Simulation summary

| Crystal | Symmetry | Method | Enthalpy of formation [eV per atom] | experiment |
|---|---|---|---|---|
| hexagonal Rb3Bi | - | optB86b-vdW | -0.39 | - |
| titanium nitrate | #14 | r²SCAN+rVV10 | -0.81 | - |
| rubidium metaphosphate | #14 | DFT (r2SCAN) | -2.45 | formation enthalpy -1237 kJ/mol (298.15 K, National Bureau of Standards evaluation of decomposition pressures) |
| Ga3 O1 Ti5 | #193 | DFT (r2SCAN) | -1.07 | - |
| Eu1 In1 Li4 | #216 | DFT (r2SCAN) | -0.21 | - |
| Be1 O48 Ti16 Zn15 | #146 | r²SCANh | -2.69 | - |
| SrZn2O3 | Pnma | DFT (r2SCAN) | -2.02 | - |
| Ni3 S3 Tl1 | #148 | DFT (r2SCAN) | -0.41 | - |
| VS3 | P21/m | r²SCAN+rVV10 | -0.79 | - |
| Ca2 Rh12 Sb7 | #174 | DFT (r2SCAN) | -0.58 | - |
| Be2 Te3 Zn1 | #9 | DFT (r2SCAN) | -0.49 | - |
| Cr1 Ga1 O6 Y2 | #14 | DFT (r2SCAN) | -3.10 | - |